Calculated properties

Crystal, Theory, Mean atomic volume [Å^3/atom], expt.
6R-lead(II) iodide, vdW-DF3-opt2, 42.2, volume 41.84 Å³/atom (diffraction)